Simulation summary

formula  space group  case  method  remark  result  measured
In3AlP2As2  Pmm2  +3% biaxial strain in the (001) plane  DFT (PBE)  -  strain energy 11.94 meV atom⁻¹; mean biaxial stress (tension positive) 2.347 GPa  -
Sr2N  R-3m  -0.5% uniaxial strain along [0001]  DFT (PBEsol)  doubtful: the cell may not be fully relaxed  atomic volume 28.6 A^3/atom  -
InBN₂  P6̄m2, #187  -  MACE-MPA-0 (machine-learned potential)  doubtful: it includes the strain energy of another functional's geometry  heat of formation 1.17 eV atom⁻¹  -
Nb₂VN₃  Immm, #71  pressurized to 1.5 GPa  DFT (PBEsol)  -  net magnetic moment μ 0.15 μ_B/atom  -
In₃GaAsP₃  Pmm2, #25  -  PET-OMat-S (machine-learned potential)  -  atomic volume 25.8 A^3/atom  -
MgZn₃O₄  Amm2, #38  -2% [010] uniaxial strain  DFT (PBE)  without LO-TO splitting  highest Γ-point phonon frequency 561 cm⁻¹  -
rock-salt PbSe  Fm-3m  -  r2SCAN meta-GGA  -  B0 52 GPa  bulk modulus 54.1 GPa
FeCl3  -  sheet  rSCAN  not the ground state  maximum atom-resolved spin moment 3.954 Bohr magnetons  -
PdCu₃As₂  P4̄m2, #115  -  SCAN  -  theoretical E_gap 0.00 eV  -
HfZrC2  R-3m  -  SevenNet-0 (machine-learned potential)  -  heat of formation -0.93 eV atom⁻¹  -
ZrHfSiGe  Pmm2, #25  -  WC  -  theoretical E_gap 0.00 eV  -
HAlO2  -  sheet, -1.2% uniaxial strain in its plane, at right angles to a shortest lattice vector  DFT (PBE)  doubtful: the differences between the cells may be largely numerical noise or rounding  conduction-band effective mass 0.68 m_e  -
2H-copper scandium oxide  -  in the unit cell of CuInO₂  MACE-MPA-0 (machine-learned potential)  without LO-TO splitting  highest Γ-point phonon frequency 620 cm⁻¹  -
ZnSiPSb  Pmm2, #25  -  PET-MAD-S 1.6 (machine-learned potential)  -  heat of formation -0.11 eV atom⁻¹  -
A15 Cr₃Ge  -  -  DFT (PBE)  -  D(E) averaged from about 0.2 eV below to about 0.2 eV above EF 0.784 states/eV per atom  -
Ga₂PAs  Pmn2₁, #31  (001) biaxial strain, ε = -1%  DFT (PBEsol)  -  largest As–ligand distance in the first coordination shell 2.440 Å; out-of-plane strain normal to (001) 0.900 %  -